Calculated properties

Sc3RuIr2P3 (space group Amm2) by vdW-DF-C09 (remark: doubtful: it includes the strain energy of another functional's geometry) → enthalpy of formation -1.3 eV per atom
2H-MoSe2 (space group P6_3/mmc), Nb(Mo) center, under +3% of biaxial strain in the (0001) plane, 12.5% Nb by PBE+D3(BJ) → unit-cell edge length a 3.377 angstrom, lattice constant c 12.48 angstrom, average nearest-neighbor distance at the 6-coordinate dopant site 2.575 angstrom, relative change in volume per atom -0.728 %
γ-MoC, Nb(Mo) center, 1 in 18 by DFT-PBEsol → near-Fermi-level density of states (DOS, window half-width ≈ 0.4 eV) 0.252 states/eV per atom
Ti3Al (space group P6_3/mmc) by DFT-r2SCAN → computed HOMO-LUMO gap 0.000 eV
Mg2OsH6 (space group Fm-3m), Na(Mg) center, 1 in 8 by DFT-PBEsol → unit-cell edge length a 6.671 angstrom, average nearest-neighbor distance at the 12-coordinate dopant site 2.380 angstrom, relative change in volume per atom 2.663 %
ordered In0.5Al0.5As0.5Sb0.5 (space group R3m), neutral Vac(Al) center, 28-atom cell, from the pure elements by DFT-r2SCAN → formation enthalpy 0.9 eV
CoPdSi2 (space group P2_1) by DFT-PBEsol → volume per atom 12 A^3/atom
LiHg (space group R-3m) by PBE+D3 → near-Fermi-level density of states (DOS, window half-width ≈ 0.4 eV) 0.329 states/eV per atom
ordered SnS1.5Se0.5 (space group Pmc2_1), ultrathin sheet, 2 layers by HSE06@PBE (remark: doubtful) → conduction band minimum below the vacuum level 5.4 eV
ordered GaSe0.75S0.25 (space group P3m1), Pb(Ga) center (site 3 of 4), 1 in 16 by PBE+D3(BJ) → unit-cell edge length a 3.774 angstrom, lattice constant c 15.91 angstrom, average nearest-neighbor distance at the 4-coordinate dopant site 2.753 angstrom, relative change in volume per atom 2.310 %
Zn5CdSe3Te3 (space group P31m) by DFT-PBEsol → average electron effective mass 0.08 m₀
Si2GeN4(0 1 0) (space group P2_1/m), 5.9 Å film by PBE0@PBE → computed direct gap E_g,dir 3.730 eV
ordered NiGe0.5Si0.5 (space group P2_1/m) by DFT-PBE (remark: without LO-TO splitting) → top zone-centre optical mode 372 cm-1
TiSi (space group Cmmm), (010) surface, 10.5 Å film by DFT-PBE → near-Fermi-level density of states (DOS, window half-width ≈ 0.2 eV) 0.701 states/eV per atom
wurtzite AlN(10-10) (space group P6_3mc), 8.1 Å film by DFT-PBE → ionization energy 5.6 eV; vs expt.: AlN (P63mc): ionisation energy 9.5 eV (air-exposed epitaxial film, unchanged after sputter and anneal, synchrotron ARUPS)
BAlSb2 (space group R3m), neutral Sb vacancy (next to 1 Al and 3 B), 28-atom cell by DFT-PBE → average outward relaxation of the first-neighbor shell around the defect 0.240 angstrom, maximum displacement of a host atom from its unrelaxed position 0.648 angstrom
MnBi (space group P63/mmc), (10-10) surface, 14.6 Å film by DFT-PBEsol (remark: doubtful) → electron spin polarization in an energy window around E_F -1.56 %
hcp K(0001) (space group P6_3/mmc), 3.9 Å film by PBE+D3(BJ) (remark: doubtful: the k-mesh, or the interpolation on it, may be too coarse) → workfunction 2.5 eV; vs expt.: K (Im-3m): work function 2.3 eV
MnFePt6 (space group Fm-3m) by PET-OMat-S (machine-learned potential) (remark: not the ground state) → modulus of rigidity (Hill average) 76.50 GPa, isotropic Young's modulus in the Voigt–Reuss–Hill (VRH) scheme 204.0 GPa, C11 271.8 GPa, C12 170.4 GPa, C44 100.8 GPa, highest Γ-point phonon frequency of the simulation cell 205.1 cm-1
ZnI2, Br(I) center in a sheet, 1 in 24 by DFT-HSE06 → ionization energy 6.8 eV
ordered Si0.5Ge0.5C(1 0 0) (space group P-4m2), 4.7 Å film, hydrogen-capped by DFT-PBEsol → conduction band minimum below the vacuum level 2.3 eV
3R graphite (C), neutral C(i) center, 32-atom cell by DFT (LDA) → computed largest energy gap near the Fermi level 0.758 eV, computed HOMO-LUMO gap 0.000 eV; vs expt.: undoped C (phase not stated): band gap 5.5 eV (indirect)
CrSBr (space group Pmmn) by HSE03 → magnetic moment 1.0 μB/atom; vs expt.: saturation moment per atom 0.9167 μB (orthorhombic layered van der Waals, single crystal, in a saturating field, magnetization)
PtPdSi2 (space group Pmn21) by PET-OMat-S (machine-learned potential) → modulus of rigidity (Hill average) 64.87 GPa, isotropic Young's modulus in the Voigt–Reuss–Hill (VRH) scheme 171.1 GPa